## silver aluminium diselenide (R3m, rhombohedral)
r²SCAN results
V/N: 25.1 A^3/atom
measured: AgAlSe2 (I-42d): volume 23.83 Å³/atom (diffraction)

## L12 Ni₃Fe, +1.5% biaxial strain in the (111) plane
HSE results
V/N: 11.5 A^3/atom
measured: unstrained Ni3Fe (Pm-3m): volume 11.14 Å³/atom (diffraction)

## C₃H₃BrN₂O₃ (P2₁/m, monoclinic), +0.5% biaxial strain in the (100) plane
HSE06+D3 results
V/N: 12.3 A^3/atom

## Sc2Ru3Co (R-3m), -1% uniaxial strain along [0001]
GGA-PBEsol results
V/N: 15.1 A^3/atom